Simulation summary

PbBa₃S₄ (Pm3̄m) by GGA-PBE -> theoretical lowest direct band-gap energy E_dir 1.777 eV
Au₆Cs₄S₅ (P31m) by PBE+D3(BJ) -> theoretical band gap 2.3 eV
HgAg₅SbO₆ (P3̄1c), -1.2% biaxial strain in the (11-20) plane by GGA-PBE -> theoretical band gap 0.0 eV
ZnCdSSe (Pmm2) by WC (remark: doubtful: it includes the strain energy of another functional's geometry) -> enthalpy of formation -0.6 eV/atom
Sc2CuS3Se (P-6m2), +1.5% uniaxial strain along [11-20] by LDA -> atomic volume 20 Å³/atom
Rb2SiF6 (Fm-3m) by PBEsol+D3 -> electron effective mass m* 0.51 m_0
SnHfS₃Se (Cm) by PBE+D3(BJ) (remark: doubtful) -> DOS within ~0.2 eV of EF 0.104 states/eV per atom
Cu₃Zn₂Ca (Cmmm), +3% uniaxial strain along [100], other dimensions held by GGA-PBE -> theoretical band gap 0.0 eV
ZrHf₃O₈ (Cmmm), at 10 GPa by r²SCAN (remark: doubtful) -> electron effective mass m* 0.94 m_0
SrPbSn2O6 (Amm2) by MACE-MPA-0 (machine-learned potential) -> enthalpy of formation -1.9 eV/atom
Ni₂Y₂Lu (Pnnm) by GGA-PBE -> enthalpy of formation -0.4 eV/atom
NbSi₅C₃Ge₃ (P3m1), +1.2% biaxial strain in the (0001) plane by GGA-PBE -> atomic volume 16 Å³/atom
GeBi₂S₂Te₂, 2D sheet, +1.5% biaxial strain in its plane by GGA-PBEsol -> E_strained − E_unstrained 3.504 meV/atom, mean normal membrane stress (tension positive) 1.747 N/m
Ta₂LiCsO₆ (Fm3̄m) by GGA-PBEsol -> enthalpy of formation -2.5 eV/atom
CdMgTe₂ (I4̄2d) by PET-OMAD-S (machine-learned potential) -> enthalpy of formation -0.6 eV/atom
Y2GeSiO7 (Cm), +1% uniaxial strain along [001] by MACE-MPA-0+D3(BJ) (machine-learned potential) -> atomic volume 14 Å³/atom
Sn₂NbS₃Se₃ (P3m1), -4.5% biaxial strain in the (0001) plane, other dimensions held by r2SCAN+rVV10 (remark: doubtful: it includes the strain energy of another functional's geometry) -> E_strained − E_unstrained 78.44 meV/atom
alpha-quartz SiO2 (P3221), +1.5% uniaxial strain along [1-100] by non-SCC DFTB (tight binding) -> atomic volume 12 Å³/atom; vs observed: unstrained SiO2 (P3221): volume 12.57 Å³/atom (diffraction)
L10 GaMn, +1.5% biaxial strain in the (001) plane, other dimensions held by GGA-PBE -> DOS within ~0.2 eV of EF 0.497 states/eV per atom, mean carrier speed at the Fermi energy 4.970 10⁵ m/s, degree of spin polarisation around EF -30.52 %, largest single-site spin moment (m_max) 2.577 μB, E_strained − E_unstrained 5.664 meV/atom, avg. in-plane stress (+ = tension) 4.400 GPa
Ge3Hf3N8 (P-6) by PET-OMAD-S (machine-learned potential) -> atomic volume 15 Å³/atom
W₅S₆Se₄ (Cm), -0.8% biaxial strain in the (001) plane by GFN1-xTB (tight binding) -> reciprocal of the direction-averaged inverse hole effective mass 0.637 m_0, E_strained − E_unstrained 0.940 meV/atom, avg. in-plane stress (+ = tension) -1.090 GPa
Ga₃PAs₂ (P3m1) by PET-MAD-S 1.6 (machine-learned potential) -> atomic volume 22 Å³/atom
ZnPbTe₂ (R3̄m) by PET-OMat-S (machine-learned potential) -> enthalpy of formation -0.3 eV/atom
ScCu2InO4 (P-3m1), +1.5% biaxial strain in the (0001) plane by GGA-PBEsol (remark: doubtful) -> avg. in-plane stress (+ = tension) 2.885 GPa
MgO (Fm-3m), -1.2% biaxial strain in the (111) plane by rigid-ion Morse (force field) -> atomic volume 9 Å³/atom; vs observed: unstrained MgO (Fm-3m): volume 9.28 Å³/atom (77 K, diffraction)
Pb₂SbTaO₆ (Pmm2) by rev-vdW-DF2 -> atomic volume 16 Å³/atom
CdTe (P6₃mc) by HSE06@PBE -> theoretical lowest direct band-gap energy E_dir 1.453 eV; vs observed: CdTe (sphalerite, F-43m): band gap 1.5 eV (at Γ)
AlGa₃P₃As (Cm), +0.8% biaxial strain in the (001) plane by HSE06@PBE -> theoretical band gap 2.1 eV
TiHfPb₂O₆ (Pmm2), +1% biaxial strain in the (001) plane, other dimensions held by GGA-PBEsol -> E_strained − E_unstrained 2.794 meV/atom, avg. in-plane stress (+ = tension) 3.216 GPa
HgAuAgSiSe₄ (I4̄) by LDA -> atomic volume 24 Å³/atom
Ni₁₂PtFeMn₂ (Pmmm) by MACE-MPA-0 (machine-learned potential) -> lowest zone-center optical phonon frequency (negative if imaginary) 111.4 cm⁻¹
VYF₇ (P2₁/m) by r²SCAN -> largest single-site spin moment (m_max) 0.970 μB